Calculated properties

Q: What does r²SCAN+rVV10 give for As1 Ni1 Se1 (No. 198)?
A: The volume is 16.4 Å³/atom.
As measured, As1 Ni1 Se1 (P213) has a volume of 16.66 Å³/atom (diffraction).